MoWSSe₃ (P3m1), -1.6% strain applied along the [112̄0] axis; PBE+D3(BJ); lattice parameter a: 3.241 Å; c-axis length: 25.27 Å; ρ_calc: 8.008 g/cm3; mean distance to the closest neighbouring atom: 2.482 Å; minimum distance from S to its nearest neighbors: 2.403 Å; longest S–X distance (X = first-shell neighbor): 2.423 Å
AgCo (Pm3̄m); PBE; total magnetic moment per atom: 0.84 μB/atom
Sn₅C₃Ge₂ (P3m1); optB88-vdW; V/N: 21.4 Å^3/atom
Ag₃Co (P6̄m2), (0001) in-plane biaxial strain of -2%; PBE; average DOS within approximately ±0.2 eV of the Fermi level: 0.676 states/eV per atom; average vF: 4.730 10⁵ m/s; spin polarisation near the Fermi level: -57.22 %; largest atomic spin magnetic moment: 1.797 μ_B; mean biaxial stress (tension positive): -4.638 GPa
ordered SnS₀.₅Te₀.₅ (P4/mmm); PBE; V/N: 29.3 Å^3/atom
Ga₃AgSm (I4̄m2), at the lattice parameters of SmCuGa₃; PBE; average DOS within approximately ±0.2 eV of the Fermi level: 1.751 states/eV per atom; spin polarisation near the Fermi level: 81.85 %; largest atomic spin magnetic moment: 5.416 μ_B
dirhodium phosphide (Rh₂P) (Fm3̄m); PBEsol; incompressibility: 248 GPa
ordered Zn₀.₈Hg₀.₂Te (Imm2); PBE; incompressibility: 42 GPa
NbTiCN (Cm), (001) in-plane biaxial strain of +0.75%; r²SCAN; V/N: 10.5 Å^3/atom
wurtzite gallium(III) antimonide; PBE; formation energy per atom: -0.16 eV/atom; vs observed: GaSb (F-43m): formation enthalpy -41.8 kJ/mol (298 K)
TiSi₂C₃ (P3m1), (0001) in-plane biaxial strain of -3%; PW91; theoretical Eg: 0.96 eV
CdCaF₄ (P4/mmm), (100) in-plane biaxial strain of +0.8%; MS2; electron effective mass m*: 0.51 m₀
ordered W₀.₅Mo₀.₅O₃ (Pmm2), +0.75% strain applied along the [001] axis; HSE06@PBE; theoretical Eg: 1.84 eV
double perovskite WCoBa₂O₆; PBEsol; elastic constant C44: 85.71 GPa; largest atomic spin magnetic moment: 2.587 μ_B; Poisson's ratio (Hill): 0.314; longitudinal sound velocity vl (polycrystalline): 5.440 km/s; aggregate shear-wave velocity VS: 2.833 km/s; θD from elastic constants: 402.4 K; vs observed: ordered moment 2 μB (cubic double perovskite, rock-salt ordered, powder, for Co, 2 K, neutron diffraction)
MnPbCl₂I₂, 2D form, biaxial strain ε∥ = +1.2%; HSE03; conduction band minimum below the vacuum level: 3.20 eV
FeCuOTe (P4/nmm); rev-vdW-DF2; V/N: 18.0 Å^3/atom